DFT results

tetragonal In4AgNi(100) slab (I422), 13.6 Å thick film by DFT (PBE) => E_vac − E_F 3.91 eV
orthorhombic ScBaGeSi(010) slab (Amm2), 8.5 Å thick film by DFT (PBE) => E_vac − E_F 3.32 eV
TaNbC2 (P4/mmm), (110) surface, 6.6 Å film by r2SCAN meta-GGA => E_vac − E_F 3.39 eV
L12 AuCu3(111) slab (Pm-3m), 8.8 Å thick film by DFT (PBE) => E_vac − E_F 4.82 eV
MoSi2-type PdTi2(110) slab, 8.8 Å thick film by DFT-LDA => E_vac − E_F 3.87 eV
monoclinic MoTiSi2(010) slab (P2_1/m), 9.9 Å thick film by DFT (PBEsol) => E_vac − E_F 4.56 eV
tetragonal Ru2TaTi(110) slab (P4/mmm), 8.7 Å thick film by RPBE => E_vac − E_F 4.39 eV
hexagonal GaYMg(10-10) slab (P-62m), 18.5 Å thick film by DFT (PBEsol) => E_vac − E_F 3.24 eV
TiMoTe4, Bi substituting for Ti in a sheet, 16.7% Bi by DFT-LDA => E_vac − E_F 5.13 eV
C54 TiSi2(001) slab, 4.3 Å thick film by r2SCAN meta-GGA => E_vac − E_F 3.87 eV [experiment: TiSi2 (Fddd): work function 3.95 eV]
Ga2IrLi, slab model of the (110) surface, thickness ≈ 8 Å, Cd substituted for the outermost Li by r2SCAN+rVV10 => E_vac − E_F 4.25 eV
Sn2VSSe5, isolated sheet by DFT (PBEsol) (remark: doubtful) => E_vac − E_F 5.78 eV
Co2GaAs (P21), (100) surface, 9.3 Å film by DFT-LDA => E_vac − E_F 4.67 eV
trigonal VSe2 (P-3m1), isolated sheet, N = 4 layers by DFT-LDA (remark: not the ground state; doubtful) => E_vac − E_F 5.34 eV [experiment: VSe2 (P-3m1): work function 5 eV (film, 1 layer, 300 K, synchrotron photoemission)]
ε-FeSi(001) slab (P2_13), 8.8 Å thick film by DFT-LDA => E_vac − E_F 4.61 eV
tetragonal WGe2(100) slab (I4/mmm), 5.0 Å thick film by DFT (PBEsol) => E_vac − E_F 4.61 eV
tetragonal FeCa2O3Cl (P4/nmm), isolated sheet, 1 monolayer by r2SCAN+rVV10 => E_vac − E_F 4.48 eV
bcc Fe(111) slab, 5.7 Å thick film by DFT (PBEsol) => E_vac − E_F 3.61 eV [experiment: work function 4.81 eV (bcc, single crystal, (111) face, photoemission)]
ReW2, slab model of the (001) surface, slab thickness ca. 13 Å, Miller indices {110} in the underlying cubic lattice, Nb substitution at the outermost W positions by DFT (PBEsol) => E_vac − E_F 4.77 eV
orthorhombic W2Ta(001) slab (Fmmm), 13.5 Å thick film by DFT (PBE) => E_vac − E_F 4.48 eV
W3Mo2 (Fmmm), (010) surface, 4.5 Å film by DFT (PBEsol) => E_vac − E_F 4.35 eV
orthorhombic MoW3Ta2(010) slab (Cmm2), 4.5 Å thick film by DFT (PBEsol) => E_vac − E_F 4.69 eV
fcc Cu(001) slab, 14.3 Å thick film by DFT (PBEsol) => E_vac − E_F 4.66 eV [experiment: work function 4.6 eV (single crystal, (001) face)]
tetragonal Pb2Pd(101) slab (I4/mcm), 8.9 Å thick film by DFT (PBEsol) => E_vac − E_F 4.03 eV
MnP-type PdSi (Pnma), (100) surface, 11.1 Å film by DFT (PBE) => E_vac − E_F 4.80 eV
graphite (C) (P6_3/mmc), isolated sheet, 1 monolayer by r2SCAN meta-GGA => E_vac − E_F 4.30 eV [experiment: C (P63/mmc): work function 4.8 eV (film, 7 layers, Kelvin probe force microscopy in ultra-high vacuum)]
Ru2GeSi (P21), (100) surface, 4.8 Å film by DFT (PBE) => E_vac − E_F 4.53 eV
PtIn2 (Fm-3m), (111) surface, 18.7 Å film by DFT (PBE) => E_vac − E_F 4.04 eV
B1 LaSb(001) slab, 13.1 Å thick film by DFT (PBEsol) => E_vac − E_F 3.86 eV
Cr2In (I4/mmm), (110) surface, 8.5 Å film by DFT-LDA => E_vac − E_F 4.87 eV
NbSe2 (R-3m), sheet, 2 layers by PBE+D3(BJ) => E_vac − E_F 4.99 eV [experiment: NbSe2 (P63/mmc): work function 5.9 eV]
TaNbCN (Cm), (010) surface, 6.0 Å film by DFT (PBE) => E_vac − E_F 4.18 eV